First-principles data

Crystal, Space group, measured, Functional, Remark, Result
Ag₂PS₄Tl, "I-42m, tetragonal", -, r2SCAN+rVV10, -, volume 22.2 Å³ per atom
nickel orthoarsenate, "Cmce, orthorhombic", "Ni3(AsO4)2 (monoclinic, P21/c): density 5.37 g/cm³", r2SCAN+U, -, density 5.52 g/cm³; energy above competing phases -27 meV/atom
NaIrPdZn3, P-6m2, -, r2SCAN, -, bulk modulus 93 GPa
LiY2NbO6, P21/c, -, HSE06, -, computed least direct gap 5.29 eV
Cr₂O₁₂Sr₃W₂, "Pn-3m, cubic", -, r2SCAN+U, -, energy of formation -2.72 eV per atom
EuMg2Sb2, P-3m1, "saturation moment per atom 1.4 μB (trigonal CaAl2Si2-type, single crystal, in a saturating field, 1.8 K, isothermal magnetization up to 5.5 T)", r2SCAN, -, net moment 0.00 μB per atom
NiO₃Rb₂, "C2/m, monoclinic", -, r2SCAN+U, -, volume 19.1 Å³ per atom
ZnVO3, Cmcm, -, r2SCAN, the magnetic order is undecided, net moment 0.20 μB per atom